DFT results

According to PBEsol+D4+SOC, anti-Ruddlesden–Popper Bi2Ca4O has a calculated lowest direct bandgap of 0.514 eV.

According to DFT-LDA, the titanium nickel silicide Ti7NiSi8 (space group Pm, #6) has a mean density of states in a window of roughly ±0.4 eV centred on E_F of 0.600 states/eV per atom.

At the GGA-PBE level, HfGeSi4N8 (space group Pm, #6) shows a CBM effective mass of 1.11 m₀.

According to r²SCAN, ferrous chloride (space group C2/m, #12) (remark: not the ground state) has a magnetic moment of 0.00 μB per atom. In the lab, FeCl2 (R-3m) shows a saturation moment per atom of 1.467 μB (single crystal, in a saturating field, 4.2 K, saturation magnetisation above the metamagnetic transition).

At the r²SCAN level, a freestanding sheet of In4Se3S (+1.6% in-plane biaxial strain) shows a total energy per atom referenced to zero strain of 4.028 meV atom⁻¹, an avg. in-plane σ_2D (tension > 0) of 1.158 N/m and a hole effective mass (harmonic mean over directions) of 4.363 m₀.

According to GGA-PBE, a freestanding sheet of MoSSe (remark: doubtful) has a work function Φ of 4.41 eV.

At the GGA-PBE level, Sr2Bi2O4BrCl (space group Amm2) (-1.5% biaxial strain in the (001) plane) shows a longest Sr–neighbour distance in the first coordination sphere of 2.491 Å and an ε_zz (z normal to the (001) plane) of 1.186 %.

According to HSE, pyrite-type platinum diphosphide (space group Pa-3, #205) has a calculated lowest direct bandgap of 2.206 eV.